In the lab, ZrCoSb (F-43m) shows a Young's modulus of 207 GPa (sound velocities). We ran DFT-r2SCAN on half-Heusler ZrCoSb and found that its rigidity modulus is 86 GPa and its Young's modulus is 216 GPa.
We ran anisotropic Eliashberg theory in r2SCAN on Nb7B4C4 [Immm] and found that its anisotropic Eliashberg Tc (r2SCAN, with any spin-orbit correction) is 3.5 K.
We ran r2SCAN+rVV10 on LaAuSn [P63mc] and found that its magnetization M is 0.00 μ_B/atom.
We ran r2SCAN+rVV10 on cubic Na3PSe4 [#217] and found that its ρ is 3.63 g/cm3, its decomposition energy (negative if stable) is -24 meV atom⁻¹ and its cohesive energy of the solid is 3.12 eV/atom.
We ran DFT (LDA) on SrPtZn [#62] and found that its magnetization M is 0.00 μ_B/atom.
We ran r2SCAN+rVV10 on MgAl2SiN4 [I-42m] and found that its V/N is 10.4 Å^3/atom.
When Sr2Co(SO3)3 [#2] is calculated with Boltzmann equation in r2SCAN+U (remark: without scattering by spins), the lattice thermal conductivity anisotropy κ_max/κ_min at 300 K (r2SCAN+U) is 1.53, the smallest eigenvalue of the κ_lat tensor (r2SCAN+U, T = 300 K) is 1.02 W/mK and the directionally averaged κL at 300 K (BTE, r2SCAN+U) is 1.29 W/mK.
When BiGa2Al(BO3)4 [#5] is calculated with DD-RSH-CAM with spin-orbit coupling, the theoretical bandgap difference (lowest direct − fundamental, DD-RSH-CAM) is 0.06 eV.
When the (331) facet of zincblende CoN (spin-restricted) is calculated with DFT-PBEsol, the E_surf is 1.46 J/m².
We ran Boltzmann equation in r2SCAN on Cd2HfO4 [#12] and found that its coherence fraction κC/(κP + κC) at 300 K from r2SCAN BTE calculations is 6.97 %, its max/min LTC anisotropy at 300 K (DFT-r2SCAN + BTE) is 2.62, its smallest principal value of the lattice thermal conductivity tensor at 300 K calculated with the r²SCAN functional is 2.91 W/mK, its mean relative spectral width of the phonon modes at 300 K from Boltzmann transport theory at the r²SCAN level is 3.89 % and its orientation-averaged phonon thermal conductivity at 300 K from r²SCAN Boltzmann transport calculations is 5.05 W/mK.
When Ga4SnSb2Te [#121] is calculated with HSEsol, the theoretical minimum direct energy gap is 0.81 eV, the bandgap calculated with spin–orbit coupling (SOC) is 0.57 eV, the ρ is 5.59 g/cm3 and the decomposition energy (negative if stable) is 19 meV atom⁻¹.
When the (012) facet of CaAg10Zn2 [#69] is calculated with DFT-r2SCAN, the E_surf is 0.99 J/m².